With r2SCAN, of the electrons alone, at long wavelengths, we obtain for SrHfS3 (space group Pnma) a refractive index of 2.556 and a birefringence of 0.234.
With r2SCAN, of the electrons alone, at long wavelengths, we obtain for lithium fluoride (space group Fm-3m) a refractive index of 1.412 and a birefringence of 0.000. Experimentally, LiF (Fm-3m) has a refractive index of 1.3915 (at 589 nm).
With r2SCAN, of the electrons alone, we obtain for HfLiKTe₃ (space group Cmcm) a refractive index of 2.984 and a birefringence of 1.090.
Calculations on SnGa₄S₄ (space group Pa-3) with r2SCAN, of the electrons alone, at long wavelengths yield a refractive index of 2.760 and a birefringence of 0.000.